At the GGA-PBEsol level, BaLaCa2Pt [P4/mmm] shows a ρλ perpendicular to the c-axis of 29.22 10⁻¹⁶ Ω m², a c-axis resistivity scaling figure of merit (ρ0λ) of 23.04 10⁻¹⁶ Ω m², a Hill-averaged Poisson ratio of 0.281, an aggregate compressional wave velocity VP of 3.353 km s⁻¹, a transverse acoustic velocity vT in polycrystalline form of 1.850 km s⁻¹ and a Debye temperature from elastic constants of 183.7 K.

At the MACE-MPA-0 (machine-learned potential) level, Nb₂Fe [P-3m1] (remark: without LO-TO splitting) shows an ω_max(Γ) of 244 cm^-1.

At the HSE06 hybrid DFT level, Ba2TiPtO6 [Fm-3m] shows a computed Eg^dir of 2.486 eV.

At the GGA-PBEsol level, Pd₄Mg₃Al [I4/mmm] shows a DOS near EF (about ±0.2 eV) of 0.411 states/eV per atom, a GH of 29.57 GPa, an isotropic Young's modulus in the Voigt–Reuss–Hill (VRH) scheme of 81.84 GPa, an elastic modulus C11 of 187.8 GPa, an elastic modulus C12 of 53.16 GPa and an elastic modulus C13 of 112.7 GPa.

According to SCAN+rVV10, HfCuSn [P6₃mc] (ε_[1-100] = +2%, uniaxial) has a DOS near EF (about ±0.2 eV) of 0.345 states/eV per atom.

At the r2SCAN+SOC level, CdCaTe2 [P4/mmm] shows a mean atomic volume of 30.5 A^3/atom.

According to r2SCAN meta-GGA, Ga₂AlNP₂ [I-4m2] (ε_[001] = +3%, uniaxial) has an energy relative to the unstrained structure of 5.575 meV/atom and a uniaxial stress (tension positive) of 3.555 GPa.

According to r2SCAN+D3(BJ), Sc₂O₂ClBr [Pmm2] has a computed band gap Eg of 3.81 eV.

At the HISS level, zircon scandium vanadate (at 8 GPa) shows a mean atomic volume of 11.1 A^3/atom. As measured, ScVO4 (I41/amd) at ambient pressure has a volume of 11.72 Å³/atom (diffraction).

According to r2SCAN0, In₇P₂AsSb₄ [R3m] has a computed Eg^dir of 0.563 eV.

According to r2SCAN+SOC, Sc₂RuPd [Fm-3m] has a DOS near EF (about ±0.2 eV) of 0.347 states/eV per atom and an average band velocity magnitude at EF of 4.881 10⁵ m/s.

According to r2SCAN meta-GGA, ZrAlSe [P4/nmm] (constrained to the ZrGaSe lattice) has a mean nearest-neighbour distance of 2.703 Å and an average Al-site bond length (4 nearest neighbors) of 2.605 Å.

At the r2SCAN meta-GGA level, SrMgOTe [P6₃mc] shows an ε(0) of 9.6.

At the evGW0@PBEsol level, K₂LiYI₆ [R3] shows a computed band gap Eg of 5.72 eV.

According to AM05, TiRh2Zn [Fm-3m] has a mean atomic volume of 13.6 A^3/atom.

At the GGA-PBEsol level, NaAgGe₂H₆ [Pm] shows an ε(0) of 9.2.

According to HSE06+D3(BJ), Pt3TeSSe4 [P3m1] (-1% biaxial strain in the (0001) plane) (remark: doubtful: it relaxed to a cell whose proportions differ from the given one's by over 8%) has a DOS near EF (about ±0.2 eV) of 0.202 states/eV per atom, an energy relative to the unstrained structure of 2.436 meV/atom and an average in-plane stress (tensile positive) of -2.130 GPa.

At the GGA-PBEsol level, Ga₆P₂As₃Sb [P-4m2] (under biaxial strain of +3% in the (001) plane, other dimensions fixed) shows a frequency of the lowest Γ-point optical mode (negative values denote imaginary frequencies) of 47.46 cm^-1.

According to GGA-PBEsol, ordered Mg₀.₇₅Cd₀.₂₅Se [P-43m] has a GH of 15.06 GPa, an isotropic Young's modulus in the Voigt–Reuss–Hill (VRH) scheme of 40.98 GPa, a maximum zone-centre vibrational frequency of the computational cell of 298.0 cm^-1, an enthalpy of mixing ΔH_mix from the F-43m end members MgSe and CdSe of 1.026 meV/atom, a Hill-averaged Poisson ratio of 0.360 and an aggregate compressional wave velocity VP of 4.204 km s⁻¹.

According to MS1, GeSi₅C₆ [R3] has a mean atomic volume of 10.6 A^3/atom.

According to DFT-LDA, LiZrRuSb [F-43m] has a formation enthalpy of -0.67 eV per atom.

According to r2SCAN meta-GGA, Ta2Al3 [C2/m] has an average Ta-site bond length (9 nearest neighbors) of 2.803 Å.

According to rev-vdW-DF2, Rh₃CuAl₄ [P4/mmm] has a DOS near EF (about ±0.2 eV) of 0.234 states/eV per atom.

According to SevenNet-0 (machine-learned potential), Ta₄C₃O [Pm-3m] has a bulk modulus of 308 GPa.